## WMoS2Te2 (P-6m2), +1% uniaxial strain along [0001]
PBE+D3(BJ) results
unit-cell parameter a: 3.314 Å
c-axis lattice parameter: 13.00 Å
mass per unit volume: 8.047 g/cc
mean nearest-neighbour (NN) spacing: 2.572 Å
minimum first-shell coordination distance d_min of W: 2.704 Å
longest W–neighbour distance in the first coordination sphere: 2.704 Å

## MnBi2F12 (I-42d)
PBE+U results
unit-cell parameter a: 8.157 Å
c-axis lattice parameter: 16.77 Å

## HfMoN2 (P-3m1), +1.5% biaxial strain in the (0001) plane
DFT (PBE) results
unit-cell parameter a: 3.006 Å
c-axis lattice parameter: 5.752 Å
mass per unit volume: 11.16 g/cc
mean nearest-neighbour (NN) spacing: 2.245 Å
minimum first-shell coordination distance d_min of N: 2.236 Å
longest N–neighbour distance in the first coordination sphere: 2.272 Å

## NbMoS2Se2 (P-6m2), +1.5% biaxial strain in the (0001) plane
rev-vdW-DF2 results
unit-cell parameter a: 3.363 Å
c-axis lattice parameter: 12.41 Å
mass per unit volume: 5.612 g/cc
mean nearest-neighbour (NN) spacing: 2.518 Å
minimum first-shell coordination distance d_min of Nb: 2.486 Å
longest Nb–neighbour distance in the first coordination sphere: 2.486 Å

## LuZr (Cm), -2.4% uniaxial strain along [010]
DFT (PBEsol) results
unit-cell parameter a: 11.99 Å
lattice constant b: 3.215 Å
c-axis lattice parameter: 11.53 Å
mass per unit volume: 9.105 g/cc
mean nearest-neighbour (NN) spacing: 3.156 Å
minimum first-shell coordination distance d_min of Zr: 3.132 Å

## Ru3Co3Ni (R3m), +3% uniaxial strain along [0001]
DFT (PBEsol) results
unit-cell parameter a: 2.570 Å
c-axis lattice parameter: 44.34 Å
mass per unit volume: 10.58 g/cc
mean nearest-neighbour (NN) spacing: 2.524 Å
minimum first-shell coordination distance d_min of Co: 2.467 Å
longest Co–neighbour distance in the first coordination sphere: 2.626 Å

## MgCd3Hg3Te7 (R3m), +2% biaxial strain in the (0001) plane
DFT (PBEsol) results
unit-cell parameter a: 4.693 Å
c-axis lattice parameter: 77.21 Å
mass per unit volume: 6.281 g/cc
mean nearest-neighbour (NN) spacing: 2.823 Å
minimum first-shell coordination distance d_min of Hg: 2.832 Å
longest Hg–neighbour distance in the first coordination sphere: 2.848 Å

## Pd3Cd3Sb2 (Pm)
DFT (PBEsol) results
unit-cell parameter a: 5.423 Å
lattice constant b: 4.473 Å
c-axis lattice parameter: 6.591 Å
mass per unit volume: 9.726 g/cc
mean nearest-neighbour (NN) spacing: 2.740 Å
conventional unit cell angle β: 106.0 deg

## Mg2AsBr (R3m), at 2 GPa
DFT (PBE) results
unit-cell parameter a: 4.357 Å
c-axis lattice parameter: 20.13 Å
mass per unit volume: 3.063 g/cc
mean nearest-neighbour (NN) spacing: 2.547 Å
minimum first-shell coordination distance d_min of Mg: 2.455 Å
longest Mg–neighbour distance in the first coordination sphere: 2.521 Å

## Co2Ag (I4/mmm), -1.2% biaxial strain in the (001) plane
DFT (PBEsol) results
unit-cell parameter a: 2.638 Å
c-axis lattice parameter: 10.77 Å
mass per unit volume: 10.01 g/cc
mean nearest-neighbour (NN) spacing: 2.435 Å
minimum first-shell coordination distance d_min of Co: 2.334 Å
longest Co–neighbour distance in the first coordination sphere: 2.334 Å

## Tb3Ni5Ga (Imma)
DFT (PBE) results
unit-cell parameter a: 6.891 Å
lattice constant b: 12.29 Å
c-axis lattice parameter: 7.171 Å

## VSnS4 (Cmmm)
DFT (PBEsol) results
unit-cell parameter a: 8.046 Å
lattice constant b: 8.066 Å
c-axis lattice parameter: 3.735 Å
mass per unit volume: 4.082 g/cc
mean nearest-neighbour (NN) spacing: 2.378 Å

## KCoF3 (P4/mmm), at 6 GPa
r2SCAN meta-GGA results
remark: doubtful: the run may have ended in a false, metastable or unconverged electronic or spin state
unit-cell parameter a: 3.942 Å
c-axis lattice parameter: 3.979 Å

## Fe2Co2PtNi3 (P4mm)
DFT (PBE) results
unit-cell parameter a: 3.629 Å
c-axis lattice parameter: 7.173 Å
mass per unit volume: 10.56 g/cc
mean nearest-neighbour (NN) spacing: 2.506 Å
minimum first-shell coordination distance d_min of Fe: 2.480 Å
longest Fe–neighbour distance in the first coordination sphere: 2.640 Å

## Y3NbO7 (Cmmm), at 20 GPa
r2SCAN meta-GGA results
unit-cell parameter a: 7.019 Å
lattice constant b: 10.11 Å
c-axis lattice parameter: 3.760 Å
mass per unit volume: 5.868 g/cc
mean nearest-neighbour (NN) spacing: 2.035 Å
minimum first-shell coordination distance d_min of Nb: 1.880 Å

## ordered Hf0.25Ti0.75S2 (P4/mmm), at 5 GPa
DFT (PBEsol) results
unit-cell parameter a: 4.169 Å
c-axis lattice parameter: 11.79 Å
mass per unit volume: 4.687 g/cc
mean nearest-neighbour (NN) spacing: 2.544 Å
⟨d⟩ from the Ti site to its 8 NNs: 2.540 Å

## AlNbO4 (Imm2)
DFT (PBE) results
unit-cell parameter a: 3.821 Å
lattice constant b: 6.030 Å
c-axis lattice parameter: 8.858 Å
mass per unit volume: 2.992 g/cc
mean nearest-neighbour (NN) spacing: 1.839 Å
minimum first-shell coordination distance d_min of Al: 1.794 Å

## TiHfSi (P6_3/mmc), -1.2% biaxial strain in the (0001) plane
DFT (PBEsol) results
unit-cell parameter a: 4.437 Å
c-axis lattice parameter: 5.621 Å
mass per unit volume: 8.817 g/cc
mean nearest-neighbour (NN) spacing: 2.645 Å
minimum first-shell coordination distance d_min of Hf: 2.811 Å
longest Hf–neighbour distance in the first coordination sphere: 2.922 Å

## MgCdZn2O4 (Pm), +2.4% uniaxial strain along [010]
DFT (PBE) results
unit-cell parameter a: 5.404 Å
lattice constant b: 3.441 Å
c-axis lattice parameter: 5.811 Å
mass per unit volume: 5.094 g/cc
mean nearest-neighbour (NN) spacing: 2.023 Å
minimum first-shell coordination distance d_min of Mg: 1.967 Å

## ordered InSe0.5S0.5 (R3m), +1.5% uniaxial strain along [0001]
PBE+D3(BJ) results
unit-cell parameter a: 3.952 Å
c-axis lattice parameter: 24.90 Å
mass per unit volume: 5.040 g/cc
mean nearest-neighbour (NN) spacing: 2.598 Å
minimum first-shell coordination distance d_min of S: 2.555 Å
longest S–neighbour distance in the first coordination sphere: 2.555 Å

## ordered ZnS0.75Te0.25 (Cm), at 4 GPa
DFT (PBE) results
unit-cell parameter a: 14.49 Å
lattice constant b: 3.908 Å
c-axis lattice parameter: 6.734 Å
mass per unit volume: 4.773 g/cc
mean nearest-neighbour (NN) spacing: 2.358 Å
minimum first-shell coordination distance d_min of S: 2.310 Å

## Ti5C2N3 (I4/mmm), -0.5% biaxial strain in the (110) plane
DFT (PBEsol) results
unit-cell parameter a: 2.992 Å
c-axis lattice parameter: 21.09 Å
mass per unit volume: 5.371 g/cc
mean nearest-neighbour (NN) spacing: 2.103 Å
minimum first-shell coordination distance d_min of C: 2.097 Å
longest C–neighbour distance in the first coordination sphere: 2.123 Å

## Er5Fe2Pb (I4/mcm)
DFT (PBE) results
unit-cell parameter a: 7.262 Å
c-axis lattice parameter: 15.06 Å

## rutile GeO2
DFT-LDA results
unit-cell parameter a: 4.372 Å
c-axis lattice parameter: 2.863 Å
mass per unit volume: 6.351 g/cc
mean nearest-neighbour (NN) spacing: 1.868 Å
minimum first-shell coordination distance d_min of Ge: 1.868 Å
longest Ge–neighbour distance in the first coordination sphere: 1.891 Å
expt.: a = 4.395, c = 2.86 Å (X-ray diffraction), density 6.28 g/cm³ (argutite, from X-ray cell)